compound & symmetry & case & experimental value & method & remark & result \\
\hline
CrTa2B6 & P6/mmm & - & - & LDA & - & density of states within about 0.4 eV of the Fermi energy 0.423 states/eV per atom; degree of spin polarisation around E_F 29.40 %; maximum local spin moment 1.448 μB \\
ZnCu3Ca2Ge4 & P-4m2 & B_{i}^{0} center, 30-site supercell & - & HSE06 & - & density of states within about 0.4 eV of the Fermi energy 0.269 states/eV per atom \\
LiNbO3-type ZnTiO3 & R3c & V substituting for Ti, 1 in 8 & - & r2SCAN & - & net spin magnetic moment per cell 1 μB; maximum local spin moment 0.851 μB \\
Ag6CaSr2 & - & thin (10-10)-oriented layer, ~7 Å thick ({11-20} of the parent hexagonal lattice), outermost Ag replaced by Au & - & LDA & - & density of states within about 0.2 eV of the Fermi energy 0.311 states/eV per atom \\
1T-HfS2 & P-3m1 & - & a = 3.635, c = 5.856 Å & r2SCAN+D3(BJ) & - & a-axis lattice constant 3.629 Å; lattice parameter c 5.879 Å \\
chalcopyrite MgGeP2 & - & Bi_{P} center, dopant: Bi, 3.12% & - & HSE06 & - & a-axis lattice constant 5.786 Å; lattice parameter c 10.66 Å; avg. dopant–NN distance (4 neighbors) 2.713 Å; change in average atomic volume 1.291 % \\
FeCa2N2 & C2/m & (001) slab, film 16.9 angstroms in thickness & - & r2SCAN & not the ground state & electron affinity (EA) 1.40 eV \\
CuPt-ordered In2PAs & R3m & (11-20) slab, film 4.2 angstroms in thickness & - & HSE06@PBE & - & ionisation energy 5.61 eV \\
Ni4GeSi & P4mm & Fe substituting for Ni (12-fold site), 1 in 16 & - & PBEsol & - & density of states within about 0.4 eV of the Fermi energy 0.502 states/eV per atom \\
Y2NiZn7 & P-4m2 & neutral Zn vacancy (site 4 of 5), 30-atom cell & - & PBEsol & - & density of states within about 0.4 eV of the Fermi energy 0.596 states/eV per atom \\
inverse perovskite Ba3SiO & - & Cu_{i}^{0} center, 40-site supercell & undoped Ba3SiO (orthorhombic inverse perovskite, Pnma): band gap 0.62 eV (ceramic, 300 K, diffuse reflectance) & HSE06 & - & computed maximum bandgap in the neighbourhood of the Fermi energy 0.429 eV; net spin magnetic moment per cell 1 μB; maximum local spin moment 0.021 μB \\
Sn3TaS2Se6 & P2/m & 2D slab, 2-layer & - & rVV10 & doubtful & work function φ 5.59 eV \\
TaNbMoP3 & P3m1 & Te substituting for P (next to 3 Nb and 3 Ta), 1 in 12 & - & r2SCAN & doubtful: two programs disagree under PBEsol & energy of substitution 2.59 eV \\
W2SSe3 & Pmm2 & Sb_{Se} center (site 1 of 3), substituted fraction x = 1/12 & - & r2SCAN+rVV10 & - & net spin magnetic moment per cell 0.938 μB; maximum local spin moment 0.137 μB \\
Sn2Pt3 & Cmcm & H_{i}^{0} center, 30-atom simulation cell, Pt-rich chemical potentials & - & PBEsol & - & energy of formation 0.41 eV \\
Pd2FeO6 & - & 2D slab & - & r2SCAN+rVV10 & - & maximum local spin moment 3.437 μB \\
PdMgSr & Pnma & (100) slab, film 7.5 angstroms in thickness & - & r2SCAN & - & avg. NN distance r_NN 2.810 Å; z_max − z_min of the slab's atomic positions 6.463 Å; shortest interatomic distance 2.554 Å \\
BiSnAg & R-3m & - & - & r2SCAN+SOC & - & density of states within about 0.2 eV of the Fermi energy 0.305 states/eV per atom \\
Al2ZnY8 & C2/m & - & - & PBEsol & without LO-TO splitting & ω_max(Γ) 242 1/cm \\
Zn4Ag4Au5 & P-1 & - & - & r2SCAN & - & a-axis lattice constant 4.156 Å; b-axis length 7.453 Å; lattice parameter c 7.453 Å \\
RhTeBr & P2_1/m & 2D slab, 2-layer & - & rVV10 & - & computed E_gap 0.39 eV \\
monoclinic wolframite NbScO4 & - & Li_{Sc} center, substituted fraction x = 1/8 & undoped NbScO4 (monoclinic wolframite-type, P2/c): band gap 4.8 eV (powder, UV-vis diffuse reflectance) & DD-r2SCANH & - & computed maximum bandgap in the neighbourhood of the Fermi energy 2.907 eV; computed E_LUMO − E_HOMO 2.731 eV; net spin magnetic moment per cell 2 μB; maximum local spin moment 0.834 μB \\
LiNbFeSn & F-43m & neutral Sn-on-Fe antisite, 32-atom cell & - & r2SCAN+rVV10 & doubtful: the moment doesn't fit the electron count, so bands are partly filled on this k-mesh & net spin magnetic moment per cell 4.514 μB; maximum local spin moment 1.385 μB \\
Ti2HfC2N & P3m1 & (11-20) slab, film 7.8 angstroms in thickness & - & HSE06 & - & work function φ 3.47 eV \\
CdHg4As2I4 & P21 & neutral As-on-Hg antisite (site 3 of 4), 44-atom cell, from the pure elements & - & PET-MAD-S 1.6+D3(BJ) (machine-learned potential) & - & energy of formation 1.29 eV \\
Ga4Ir4Sr3 & I-42m & Ge_{Ga} center, substituted fraction x = 1/12 & - & r2SCAN & - & energy of substitution -0.20 eV \\
KH3Cu2P2O8F2 & C2/m & neutral O vacancy (site 2 of 3), 36-atom cell & - & r2SCAN & - & average outward displacement of the defect's nearest neighbors -0.168 Å; maximum host-atom displacement 0.210 Å \\
Rh2NiAl4 & R-3m & - & - & TM & doubtful: it includes the strain energy of another functional's geometry & heat of formation -0.75 eV/atom \\
Ti2Zr2HfN5 & I4mm & (110) slab, film 6.6 angstroms in thickness & - & HSE06 & - & work function φ 2.17 eV \\
Hf19TiN8 & P1 & - & - & HSE06 & - & density of states within about 0.4 eV of the Fermi energy 0.404 states/eV per atom \\
RhSb & Pnma & (001) slab, film 15.8 angstroms in thickness & - & r2SCAN+SOC & - & density of states within about 0.2 eV of the Fermi energy 0.392 states/eV per atom \\
VTi2CN2 & I4/mmm & (110) slab, film 8.3 angstroms in thickness & - & r2SCAN & - & avg. NN distance r_NN 2.006 Å; z_max − z_min of the slab's atomic positions 6.451 Å; shortest interatomic distance 1.896 Å \\